Computed values

| crystal | space group | case | measured | method | calculated band gap [eV] |
|---|---|---|---|---|---|
| InAg₃O₂ | Cmme | at 4 GPa | - | DFT-PBEsol | 0.00 |
| ordered Sc₀.₂₅Al₀.₇₅N | P3m1 | - | - | DFT-PBE | 3.01 |
| α-PbO2-type SnO₂ | - | - | SnO2 (Pbcn): band gap = 3.74 eV (film, optical transmission) | GLLB-SC | 3.15 |
| ScZrCo₄ | F4̄3m | - | - | DFT-PBE | 0.00 |